{"formula": "NixZn1−xPt (x = 0.5)", "sg": "P4/mmm", "case": "random alloy", "xc": "r2SCAN meta-GGA", "volume [Å³/atom]": 13.7}
{"formula": "Ba4GeAsP3", "sg": "P-43n", "case": "random alloy", "xc": "r²SCAN+rVV10", "volume [Å³/atom]": 31.8}
{"formula": "Ba2Zn3As2O2", "sg": "I4/mmm", "xc": "r2SCAN meta-GGA", "volume [Å³/atom]": 19.2}
{"formula": "Y2.167Dy0.833Co2Ge4", "sg": "C2/m", "case": "random alloy", "xc": "r2SCAN meta-GGA", "volume [Å³/atom]": 18.8}
{"formula": "(LuxGd1−x)2O3 (x = 0.75)", "sg": "Ia-3", "case": "random alloy", "xc": "r2SCAN meta-GGA", "volume [Å³/atom]": 14.3}
{"formula": "Nb0.25Ta0.75S2", "sg": "P63/mmc", "case": "random alloy", "xc": "r²SCAN+rVV10", "volume [Å³/atom]": 19.5}
{"formula": "Sr(InxY1−x)2O4 (x = 0.875)", "sg": "Pnma", "case": "random alloy", "xc": "r2SCAN meta-GGA", "volume [Å³/atom]": 13.5}
{"formula": "Sr4Mg3Ag", "sg": "P4/mmm", "xc": "r2SCAN meta-GGA", "volume [Å³/atom]": 34.9}
{"formula": "ScxMg1−xS (x = 0.733)", "sg": "Fm-3m", "case": "random alloy", "xc": "r2SCAN meta-GGA", "volume [Å³/atom]": 17.7}
{"formula": "Ba2Ir0.467Sn0.533O4", "sg": "I4/mmm", "case": "random alloy", "xc": "r2SCAN meta-GGA", "volume [Å³/atom]": 16.0}
{"formula": "Mo(S1−xSex)2 (x = 0.3715)", "sg": "R3m", "case": "random alloy", "xc": "r²SCAN+rVV10", "volume [Å³/atom]": 19.1}
{"formula": "CdSe1−xSx (x = 0.514)", "sg": "F-43m", "case": "random alloy", "xc": "r²SCAN+rVV10", "volume [Å³/atom]": 26.6}
{"formula": "Ca2ZrO4", "sg": "Pbam", "xc": "r2SCAN meta-GGA", "volume [Å³/atom]": 13.2}
{"formula": "PdTe2", "sg": "Cmc21", "expt.": "PdTe2 (P-3m1): volume = 23.90 Å³/atom (113 K, diffraction)", "xc": "r²SCAN+rVV10", "volume [Å³/atom]": 25.6}
{"formula": "Cu2Zn0.333Mg0.667SiSe4", "sg": "Pmn21", "case": "random alloy", "xc": "r2SCAN meta-GGA", "volume [Å³/atom]": 21.7}
{"formula": "monoclinic Ga2S3", "sg": "Cc", "expt.": "volume = 21.34 Å³/atom (294 K, diffraction)", "xc": "r2SCAN meta-GGA", "volume [Å³/atom]": 22.0}
{"formula": "GaTe", "sg": "C2/m", "xc": "r²SCAN+rVV10", "volume [Å³/atom]": 32.1}
{"formula": "Zr5Ge2.25Ir0.75", "sg": "P63/mcm", "case": "random alloy", "xc": "r2SCAN meta-GGA", "volume [Å³/atom]": 19.9}
{"formula": "Mg0.25Zn0.75Se", "sg": "P63mc", "case": "random alloy", "xc": "r²SCAN+rVV10", "volume [Å³/atom]": 23.3}
{"formula": "NiZnxSc1−xSb (x = 0.762)", "sg": "F-43m", "case": "random alloy", "xc": "r2SCAN meta-GGA", "volume [Å³/atom]": 17.5}
{"formula": "GaxB1−xN (x = 0.933)", "sg": "P63mc", "case": "random alloy", "xc": "r2SCAN meta-GGA", "volume [Å³/atom]": 10.9}
{"formula": "Mg2P2Se6", "sg": "C2/m", "expt.": "Mg2P2Se6 (R-3): volume = 23.91 Å³/atom (diffraction)", "xc": "r²SCAN+rVV10", "volume [Å³/atom]": 24.1}
{"formula": "Cu3WO6", "sg": "Pa-3", "expt.": "volume = 11.75 Å³/atom (diffraction)", "xc": "r2SCAN meta-GGA", "volume [Å³/atom]": 11.7}
{"formula": "(SbxRh1−x)2Te3 (x = 0.625)", "sg": "R-3m", "case": "random alloy", "xc": "r²SCAN+rVV10", "volume [Å³/atom]": 29.1}